Simulation summary

According to rev-vdW-DF2, Sc5HfCu4 in P4/mmm, tetragonal has a near-Fermi-level density of states (DOS, window half-width ≈ 0.4 eV) of 0.967 states/eV per atom.

According to r2SCAN+rVV10, At-site Br (BrAt) in PbAt2 in C2/m, monoclinic (1 out of 24) has a substitution energy E_sub of -0.53 eV.

According to HSE06, Cl-site Br (BrCl) in RbMgRhCl6 in P312, trigonal (1 out of 18) has a lattice constant a of 6.331 Å, a c of 7.472 Å, an average of the 2 shortest interatomic distances from the doping site of 2.573 Å and a volumetric strain based on volume per atom of 0.925 %.

According to SevenNet-0+D3(BJ) (machine-learned potential), Sb4STe5 in Cm has a volume of 30.2 Å^3/atom.

According to r2SCAN, a (010) slab of Ag3Cu4 in Cm, monoclinic (film thickness 6.9 Å) has a mean nearest-neighbor separation of 2.498 Å, a slab thickness between the outermost nuclei of 5.754 Å and a minimum interatomic distance of 2.374 Å.

According to optB88-vdW, Sn substituting for In in Ca2Zn4InGa3 in P-4m2 (1 in 4) has a near-Fermi-level density of states (DOS, window half-width ≈ 0.4 eV) of 0.339 states/eV per atom.

According to PET-MAD-S 1.6 (machine-learned potential), Au3CuIn in P21/c, monoclinic has a lowest optical-branch frequency at the BZ center (negative for an imaginary mode) of 26.18 cm-1.

At the HSE06 level, LaPdSi in P213, cubic shows a K0 of 95 GPa.

According to HSE06, a neutral Pd vacancy in Nb3Pd2 in I4/mmm (25-atom cell, Pd-rich) (remark: doubtful: it includes the strain energy of another functional's geometry) has an E_f of 3.19 eV.

According to MS0, a (110) slab of Sc4Pd5Ag in P4/mmm, tetragonal (film thickness 9.3 Å) (remark: doubtful) has a near-Fermi-level density of states (DOS, window half-width ≈ 0.2 eV) of 0.481 states/eV per atom.

At the r2SCAN level, a (001) slab of TiAl in I41/amd, tetragonal (film thickness 8.7 Å) shows a mean nearest-neighbor separation of 2.717 Å, a slab thickness between the outermost nuclei of 6.509 Å and a minimum interatomic distance of 2.716 Å.

According to r2SCAN, Ni-site Au (AuNi) in MgTiNi4 in F-43m, cubic (1 out of 16) has a lattice constant a of 6.739 Å, an average of the 6 shortest interatomic distances from the doping site of 2.487 Å and a volumetric strain based on volume per atom of 3.087 %.

According to r2SCAN, Se-site Cl (ClSe) in Sc4As3Se in Pm-3m, cubic (1 out of 4) has a lattice constant a of 5.468 Å, an average of the 6 shortest interatomic distances from the doping site of 2.800 Å and a volumetric strain based on volume per atom of -0.337 %.

According to r2SCAN, a (001) slab of PdBiAs in P213, cubic (film thickness 9.5 Å) has a work function φ of 4.51 eV.

At the AM05 level, Si-site Ni (NiSi) in full-Heusler Co2FeSi (1 out of 8) shows a near-Fermi-level density of states (DOS, window half-width ≈ 0.4 eV) of 1.000 states/eV per atom, a spin polarization around the Fermi energy of -58.76 %, a cell spin magnetic moment of 42.5 μ_B and a largest atomic spin magnetic moment of 2.735 μ_B.

According to r2SCAN, vanadium-site Bi (Bi_V) in t-LaVO4 (1 out of 6) has a computed largest eigenvalue gap in the neighborhood of the Fermi level of 2.303 eV and a computed gap between the highest occupied and lowest unoccupied levels of 2.303 eV. Measurements on undoped LaVO4 (monoclinic monazite, P21/c) find a band gap of 3.5 eV (powder).

According to r2SCAN+D3(BJ)-ATM, a neutral O vacancy (VO) (site 2 of 9) in YZr4O9 in P1, triclinic (28-atom host supercell) has a near-Fermi-level density of states (DOS, window half-width ≈ 0.4 eV) of 0.133 states/eV per atom.

At the PBEsol level, SrAu2SnSe4 in I222, orthorhombic (remark: doubtful) shows a CBM effective mass of 0.37 mₑ.

According to HSEsol, a (11-20) slab of Y5N in R-3m, rhombohedral (film thickness 3.5 Å) has a computed band gap of 0.00 eV.

At the PET-OMAD-S (machine-learned potential) level, Nb2Rh2InSb in I-42d, tetragonal shows a K0 of 154 GPa.

At the r2SCAN level, Zr5Sn4 in P63/mcm shows a lattice constant a of 8.814 Å and a c of 5.972 Å. In the lab, it shows a = 8.765 Å (hexagonal Ti5Ga4-like filled Mn5Si3 type (Ti5Si4 type in paper), powder XRD).

According to LDA, Ge-site Sb (SbGe) (site 2 of 3) in Sn2Ge3 in C2/m, monoclinic (1 out of 18) has a near-Fermi-level density of states (DOS, window half-width ≈ 0.4 eV) of 0.187 states/eV per atom.

At the MS-B86bl level, a (0001) slab of Mn3N2 in R-3c, rhombohedral (film thickness 9.1 Å) shows a net magnetic moment μ of 1.41 μB per atom.

At the r2SCAN level, La substituting for Mo (site 2 of 2) in beta′-MoO3 in P21/c (1 in 8) shows a cell spin magnetic moment of 3 μ_B and a largest atomic spin magnetic moment of 0.731 μ_B.